Formula	Space group	Functional	Remark	Result	experimental value
FeSb2O4	P42/mbc	PBE0	-	local spin moment on Fe 3.47 μB	ordered moment = 3.8 μB (for Fe, 4.2 K)
FeI2	P-3m1	r2SCAN0	-	local spin moment on Fe 3.70 μB	ordered moment = 3.7 μB (for Fe)
beta-NaFeO2	-	PBE+D3	-	local spin moment on Fe 3.21 μB	ordered moment = 4.2 μB (β, for Fe, 290 K)
Fe2VSn	Fm-3m	DFT (PBE)	-	local spin moment on Fe 1.46 μB; local spin moment on V 0.00 μB	-
B20 FeGe	P2_13	HSEsol	-	local spin moment on Fe 2.77 μB	ordered moment = 1 μB (cubic B20, for Fe, quoted from earlier work)
CuAl2-type FeGe2	-	revPBE	-	local spin moment on Fe 1.62 μB	ordered moment = 1 μB (for Fe, 4.2 K, approximate)
Ca3Fe2Si3O12	Ia-3d	BEEF-vdW	-	local spin moment on Fe 3.89 μB	-
Fe3P	I-4	r2SCAN0	-	local spin moment on Fe 3.29 μB	ordered moment = 1.84 μB (Fe3P type, for Fe, Fe(II) site, neutron diffraction)
RbFeMo2O8	P-3m1	optB86b-vdW	-	local spin moment on Fe 3.77 μB	RbFeMo2O8 (P-3): ordered moment = 3.9 μB (for Fe, 2 K, neutron diffraction)
PrFe4P12	Im-3	HSE06+D3	4f moments left out	local spin moment on Fe 0.09 μB	-
cohenite (Fe3C)	-	B3LYP	-	local spin moment on Fe 2.79 μB	-
BaFeF4	Cmc2_1	DFT (PBE)	-	local spin moment on Fe 3.29 μB	ordered moment = 4.2 μB (for Fe)